Computed values

compound & space group & case & functional & result & experiment \\
\hline
Na2MnGe2Se6 & I4/mcm & on the r2SCAN+rVV10 structure & HSE06 & computed VBM–CBM gap 2.35 eV & optical gap = 1.93 eV (an indirect gap, at an unstated temperature, by UV-vis-NIR spectroscopy) \\
rock-salt EuTe & Fm-3m & - & BLYP & isotropic shear modulus 21.2 GPa; polycrystalline elastic modulus E 51.1 GPa; isotropic Poisson ratio ν 0.205; elastic constant C$_{11}$ 71.1 GPa; elastic constant C$_{12}$ 7.8 GPa; elastic constant C$_{13}$ 7.8 GPa & C11 = 93.6 GPa (single crystal, 77.6 K, ultrasonic velocities), C12 = 6.7 GPa (77.6 K) \\
tetragonal tungsten disilicide & - & - & BEEF-vdW & volume 13.6 A^3/atom & volume = 13.48 Å³/atom (diffraction) \\
LiN3 & C2/m & - & HSE06+D3 & elastic constant C$_{33}$ 156 GPa; elastic constant C$_{44}$ 5.0 GPa; elastic constant C$_{66}$ 21.9 GPa & - \\